Fe-Co-Al compound Fe2Co2Al (space group R-3m)
functional: EAM (force field)
Hill shear modulus: 67.37 GPa
E_Hill: 176.1 GPa
c11: 275.8 GPa
c12: 109.7 GPa
c13: 85.98 GPa
c33: 254.6 GPa

Ca2LaAgF8 (calcium lanthanum silver fluoride) (space group I4/mmm), substitutional Y on the Ca site (Y(Ca)), on 1 of 4 sublattice sites
functional: AM05
remark: doubtful
net magnetic moment of the simulation cell (spin only): 0.333 Bohr magnetons
maximum spin magnetic moment on a single atom: 0.042 Bohr magnetons

NbSiSe (space group P4/nmm)
functional: DFT (LDA)
remark: doubtful: it includes the strain energy of another functional's geometry
formation enthalpy: -0.72 eV per atom

Sc5O2 (scandium oxide) (space group P-1), neutral Sc vacancy (V(Sc)) (site 3 of 3), 28-atom host supercell, Sc-rich regime
functional: PET-MAD-S 1.6 (machine-learned potential)
defect formation energy: 2.09 eV

ordered Zn2.5Cd0.5BeS2Te2 (space group Cm)
functional: DFT (r2SCAN)
formation enthalpy: -0.70 eV per atom

TiPtSi2 (titanium platinum silicide) (space group Pmn2_1), (100) facet, thickness t = 4.0 Å
functional: r²SCAN+SOC
work function φ: 4.64 eV

rocksalt ScSe, substitutional N on the Se site (N(Se)), on 1 of 16 sublattice sites
functional: SOGGA11
remark: doubtful
energy of substitution: 1.02 eV

GeO2 (space group C2/m), (001) facet, thickness t = 6.0 Å
functional: hybrid DFT (HSE06)
average nearest-neighbor distance ⟨d_NN⟩: 1.827 Å
slab thickness d between the centres of the outermost atoms: 6.304 Å
separation of the closest pair of atoms: 1.797 Å

CdSe (space group Fm-3m), Sr substituting for Cd, 1 in 16
functional: hybrid DFT (HSE06)
computed widest band gap in the vicinity of the Fermi level: 0.309 eV
computed energy gap between occupied and unoccupied states: 0.309 eV
lab value: undoped CdSe (phase not stated): band gap = 1.67 eV (300 K, direct; zincblende and wurtzite not distinguished)

K2CuIrH6 (potassium copper iridium hydride) (space group P-3m1)
functional: DFT (PBEsol)
direction-averaged optical dielectric constant: 3.919
direction-averaged n(0): 1.980

Ti-Al compound TiAl6 (space group C2/m), (100) facet, thickness t = 14.2 Å
functional: hybrid DFT (HSE06)
N(E) within ~0.2 eV of E_F: 0.397 states/eV per atom

ordered Mg0.5Cd0.5Se0.75Te0.25 (space group C2)
functional: DFT (r2SCAN)
lattice parameter a: 13.73 Å
unit-cell edge length b: 6.156 Å
c-axis length: 6.154 Å

BeNa2SiSe4 (space group I-4)
functional: PET-OMat-S (machine-learned potential)
formation enthalpy: -0.83 eV per atom

FrCuF3 (francium copper fluoride) (space group I4/mcm)
functional: vdW-DF2
lowest optical phonon frequency at Γ (imaginary shown as negative): 51.12 cm⁻¹

HfSn3S5Se3 (space group Pm), substitutional Bi on the Sn site (Bi(Sn)) (site 2 of 3), on 1 of 9 sublattice sites
functional: optB88-vdW
remark: doubtful
net magnetic moment of the simulation cell (spin only): 0.226 Bohr magnetons
maximum spin magnetic moment on a single atom: 0.019 Bohr magnetons

Ir-Co-Al compound IrCo2Al4 (space group R-3m), (0001) facet, thickness t = 12.9 Å
functional: HSE12s
computed electronic band gap: 0.00 eV

ordered NaAlS0.5Se1.5 (space group C2), neutral O at an interstitial site (O(i)), 48 atoms per supercell
functional: DFT (PBEsol)
max. displacement of host atoms: 1.052 Å

Ru-Pt compound Ru4Pt3 (space group I4/mmm), (110) facet, thickness t = 7.6 Å
functional: hybrid DFT (HSE06)
remark: doubtful: it includes the strain energy of another functional's geometry
specific surface energy: 2.94 J/m^2

Ca-Ag-Ga compound Ca6AgGa5 (space group Cmmm), (010) facet, thickness t = 15.3 Å
functional: DFT (LDA)
remark: doubtful: the cells may differ in a second way, such as a distortion that only some of them made, so their differences needn't come from the stated change
N(E) within ~0.2 eV of E_F: 0.506 states/eV per atom

V-Ru compound V2Ru (space group I4/mmm), neutral B at an interstitial site (B(i)), 27-atom host supercell, Ru-rich regime
functional: MACE-MPA-0 (machine-learned potential)
defect formation energy: 1.54 eV

tetragonal Fe2B (space group I4/mcm), C substituting for B, 1 in 8
functional: DFT (PBEsol)
N(E) within ~0.4 eV of E_F: 0.881 states/eV per atom
spin polarization ratio near the Fermi energy: -6.77 %
net magnetic moment of the simulation cell (spin only): 26.06 Bohr magnetons
maximum spin magnetic moment on a single atom: 1.712 Bohr magnetons

Rb3RhH6 (space group Fm-3m), Cs substituting for Rb (6-fold site), 1 in 12
functional: PET-OMat-S (machine-learned potential)
energy of substitution: 0.18 eV

Ba-Ca-Pd-Bi compound Ba2CaPd3Bi4 (space group P-4m2), neutral Bi vacancy (V(Bi)) (site 3 of 3), 30 atoms per supercell
functional: r²SCAN+SOC
N(E) within ~0.4 eV of E_F: 0.441 states/eV per atom

MgHgZn4Te6 (space group Cm)
functional: hybrid DFT (HSE06)
computed widest band gap in the vicinity of the Fermi level: 1.648 eV
computed energy gap between occupied and unoccupied states: 1.648 eV

Sr2CaP4 (strontium calcium phosphide) (space group Fdd2)
functional: SCAN
hole effective mass (harmonic mean over directions): 1.583 m_e

ordered Sn0.2Si0.8C (space group Cm), substitutional N on the C site (N(C)) (site 2 of 5), on 1 of 15 sublattice sites
functional: DFT (r2SCAN)
energy of substitution: -0.11 eV

ordered In0.375Ga0.625Sb (space group P3m1), neutral In vacancy (V(In)) (site 3 of 3), 48 atoms per supercell
functional: DFT (PBEsol)
remark: doubtful: the moment doesn't fit the electron count, so bands are partly filled on this k-mesh
net magnetic moment of the simulation cell (spin only): 0.581 Bohr magnetons
maximum spin magnetic moment on a single atom: 0.075 Bohr magnetons

Mn-Fe-Co compound MnFe5Co6 (space group C2/m), substitutional Ni on the Co site (Ni(Co)) (next to 6 Fe and 2 Mn), on 1 of 12 sublattice sites
functional: HSEsol
N(E) within ~0.4 eV of E_F: 0.140 states/eV per atom
spin polarization ratio near the Fermi energy: 71.12 %
net magnetic moment of the simulation cell (spin only): 58.9 Bohr magnetons
maximum spin magnetic moment on a single atom: 3.668 Bohr magnetons

beta-NaS
functional: DFT (LDA)
formation enthalpy: -1.02 eV per atom
lab value: formation enthalpy = -398 kJ/mol for Na2S2 (powder, 298.15 K, experimental value quoted from the National Bureau of Standards tables)

Ag2HPS4 (space group P1), substitutional Si on the P site (Si(P)), on 1 of 4 sublattice sites
functional: r²SCAN+D3(BJ)-ATM
energy of substitution: -0.49 eV

Pt2Al3 (space group P-3m1)
functional: OFR2
N(E) within ~0.4 eV of E_F: 0.188 states/eV per atom

Ba2LaRuO6 (barium lanthanum ruthenium oxide) (space group P-1), substitutional Sr on the La site (Sr(La)), on 1 of 4 sublattice sites
functional: DFT (PBEsol)
remark: not the ground state
net magnetic moment of the simulation cell (spin only): 11 Bohr magnetons
maximum spin magnetic moment on a single atom: 1.509 Bohr magnetons